Computed values

Q: What does r²SCAN+D3(BJ) give for monoclinic silicon phosphide (SiP) [C2/m, #12]?
A: The energy relative to the Cmc21 phase is -0.390 meV atom⁻¹.

Task: estimate the GGA-PBEsol result for chalcopyrite silver indium telluride.
Answer: Hill-averaged shear modulus GH 14.39 GPa, aggregate Young's modulus Y (VRH) 38.96 GPa, elastic constant C11 56.07 GPa, elastic constant C12 38.63 GPa, elastic constant C13 38.61 GPa and elastic constant C33 55.90 GPa

Task: estimate the LDA result for TaNb2C [Cmmm].
Answer: calculated energy band gap 0.0 eV

Task: estimate the SOGGA result for NiB2O4 [C2/c] (spins up-up-down-down).
Answer: highest spin magnetic moment among all atomic sites 1.585 μ_B and magnetic energy difference E − E(FM start) -0.094 meV per Ni atom

Q: What does GGA-PBEsol give for hexagonal CrSnO₂ [P6₃/mmc, #194] (udud magnetic order)?
A: The net spin moment is 0.0 μB/atom.

Task: estimate the r²SCAN result for NbMn4Mo5 [P4/mmm] (remark: doubtful).
Answer: formation enthalpy 0.2 eV per atom

Q: What does rSCAN give for BaAsO3 [Fm-3m] (remark: doubtful: it includes the strain energy of another functional's geometry)?
A: The formation enthalpy is -2.1 eV per atom.

Task: estimate the mBEEF result for tetragonal HfIr₅Al₄ [P4/mmm, #123] (+2.25% [001] uniaxial strain).
Answer: V/N 14 Å³/atom

Q: What does LDA give for monoclinic IrSi₂ [C2/m, #12] (remark: doubtful: it includes the strain energy of another functional's geometry)?
A: The formation enthalpy is -0.6 eV per atom.

Task: estimate the r²SCAN result for monoclinic PtAuIn₃ [P2/m, #10].
Answer: unit-cell parameter a 5.751 Å, length of lattice vector b 4.530 Å, c lattice constant 8.188 Å, calculated density 11.48 g cm⁻³, average nearest-neighbor distance ⟨dNN⟩ 2.760 Å and conventional unit-cell parameter β 93.04 degrees

Q: What does r²SCAN0 give for monoclinic Sr₂CaB₂Se₆ [C2/m, #12] (lattice fixed to that of Ba₂CaB₂Se₆)?
A: The calculated energy band gap is 3.3 eV.

Q: What does r²SCAN give for Pd2Ni2GeSi [P4mm]?
A: The unit-cell parameter a is 3.569 Å, the c lattice constant is 6.145 Å, the calculated density is 9.140 g cm⁻³ and the average nearest-neighbor distance ⟨dNN⟩ is 2.344 Å.

Task: estimate the HSE06 result for trigonal RaTiSeO₆ [P312, #149] (at 6 gigapascals).
Answer: calculated Eg (direct) 3.379 eV

Task: estimate the GGA-PBEsol result for monoclinic Sr₄CrFeO₆ [C2/m, #12] (uniaxially strained by +1.6% along [001], zero transverse strain).
Answer: highest spin magnetic moment among all atomic sites 2.380 μ_B

Task: estimate the HSEsol result for V2NbIr3 [P4/mmm].
Answer: V/N 14 Å³/atom

Q: What does r²SCAN give for tetragonal MgCoPtIn [P4/mmm, #123]?
A: The density of electronic states g(E) within roughly 0.4 eV on either side of the Fermi level is 0.567 states/eV per atom.

Q: What does GGA-PBEsol give for tetragonal CuAuAl₂Se₄ [I4̄, #82] (at 2 gigapascals)?
A: The V/N is 22 Å³/atom.

Q: What does SevenNet-0 (machine-learned potential) give for TiAlO3 [Pnma] (-1.5% uniaxial strain along [010])?
A: The V/N is 9 Å³/atom.

Q: What does HSE06 give for tetragonal Pd₆PbSb [P4/mmm, #123]?
A: The density of electronic states g(E) within roughly 0.2 eV on either side of the Fermi level is 0.304 states/eV per atom.

Q: What does HSE06+D3(BJ) give for C8H8BrNO2 [P21] (+6.75% shear strain between [100] and [010])?
A: The calculated Eg (direct) is 3.580 eV.

Task: estimate the r²SCAN result for orthorhombic Ag₂GeS₃ [Cmc2₁, #36] (+0.8% equibiaxial strain in (100)).
Answer: electron band mass 0.17 m_e

Task: estimate the TM result for tetragonal Zr₄ZnCd [P4/nmm, #129] (remark: doubtful: it includes the strain energy of another functional's geometry).
Answer: formation enthalpy -0.1 eV per atom

Task: estimate the HSE12s result for trigonal NaLi₂AcBi₂ [P3̄m1, #164].
Answer: calculated energy band gap 0.6 eV

Task: estimate the HSE06+D3(BJ) result for orthorhombic arsenic monosulfide (AsS) [Cmc2₁, #36] (at 4.5 gigapascals).
Answer: calculated energy band gap 0.0 eV
As measured, AsS (P21/c) at ambient pressure has a band gap of 2.4 eV (single crystal, photoconductivity threshold).

Task: estimate the optPBE-vdW result for orthorhombic Mg₆Pt₈ZnCd [Cmmm, #65] (remark: doubtful: it includes the strain energy of another functional's geometry).
Answer: formation enthalpy -0.8 eV per atom

Q: What does M06-SX give for tetragonal Ti₃ZrO₈ [P4̄2m, #111]?
A: The calculated energy band gap is 4.7 eV.

Q: What does PET-OMat-S (machine-learned potential) give for Ta2W2Co [I4/mmm] (on the lattice of Ta2W2Ru)?
A: The bulk modulus is 198 GPa.

Q: What does r²SCAN give for VW3Se6Te2 [P-6m2]?
A: The net spin moment is 0.1 μB/atom.

Task: estimate the LDA result for tetragonal CaRu₂BGe₂ [P4/mmm, #123].
Answer: density of electronic states g(E) within roughly 0.2 eV on either side of the Fermi level 0.372 states/eV per atom

Task: estimate the r²SCAN result for Pb2FeNbO6 [Fm-3m] (on the lattice of Pb2AlNbO6).
Answer: calculated energy band gap 0.7 eV
In experiments on unstrained PbFe0.5Nb0.5O3 (perovskite, Cm), the band gap is 2.67 eV (ceramic).

Q: What does r²SCAN-L give for cubic Laves phase HfW₂?
A: The V/N is 18 Å³/atom.
In experiments on it, the volume is 18.16 Å³/atom (diffraction).

Task: estimate the GGA-PBEsol result for triclinic NaGaCl₃Br [P1, #1].
Answer: electron band mass 0.57 m_e